DFT results

InGaP₂ in P3m1; PET-OMat-S (machine-learned potential); atomic volume: 23.6 Å3/atom
diamond cubic silicon; r²SCAN; atomic volume: 20.2 Å3/atom; vs experimental value: volume = 20.02 Å³/atom (300 K, diffraction)
Li₂AgSb in Cmcm; PET-OMat-S (machine-learned potential); atomic volume: 20.8 Å3/atom; vs experimental value: Li2AgSb (F-43m): volume = 17.83 Å³/atom (diffraction)
half-Heusler lithium zinc phosphide; PBEsol+D3(BJ); atomic volume: 14.7 Å3/atom; vs experimental value: volume = 16.08 Å³/atom (diffraction)
zinc-blende aluminum phosphide; rSCAN; atomic volume: 20.5 Å3/atom
α-tantalum hemicarbide in P-3m1; PBEsol; atomic volume: 13.6 Å3/atom; vs experimental value: volume = 13.77 Å³/atom (293 K, diffraction)
MgZn₅O₆ in P31m; PBE; atomic volume: 12.4 Å3/atom
Cd₄HgTe₅ in Imm2; Stillinger-Weber (force field); atomic volume: 33.9 Å3/atom
Cs₂RbSn₃I₉ in P-3m1; PET-OMAD-S (machine-learned potential); atomic volume: 46.0 Å3/atom
Li₄Cl₃Br in R-3m; PBE; atomic volume: 18.0 Å3/atom
gold in Im-3m; PET-OMat-S (machine-learned potential); atomic volume: 18.0 Å3/atom; vs experimental value: Au (Fm-3m): volume = 16.96 Å³/atom (diffraction)
Ga4AlPAs4 in Imm2; PBEsol; atomic volume: 22.2 Å3/atom
Sr₂LaRuO₆ in R-3; PBEsol; atomic volume: 14.5 Å3/atom
cubic zinc selenide; Stillinger-Weber (force field); atomic volume: 22.8 Å3/atom; vs experimental value: volume = 22.76 Å³/atom (diffraction)
HfZrTaSe₆ in P312; PBE+D3(BJ); atomic volume: 22.9 Å3/atom
W₃MoSe₈ in Pm; PBE+D3(BJ); atomic volume: 20.4 Å3/atom
B₂NP in P3m1; LDA; atomic volume: 8.5 Å3/atom
GeCSi₁₄ in Pm; PBE; atomic volume: 19.2 Å3/atom
PdNiIn₃ in P3m1; PBEsol; atomic volume: 18.5 Å3/atom
PdNi in R-3m; PBEsol; atomic volume: 12.7 Å3/atom
MgZn₃O₄ in Pm; PBEsol; atomic volume: 11.9 Å3/atom
B-α cesium tin iodide; PBEsol; atomic volume: 46.7 Å3/atom; vs experimental value: CsSnI3 (Pnma): volume = 43.59 Å³/atom (300 K, diffraction)
FePdB₂ in Pmn2₁; revPBE; atomic volume: 9.2 Å3/atom
ScInAl₂O₆ in Cm; AM05; atomic volume: 11.6 Å3/atom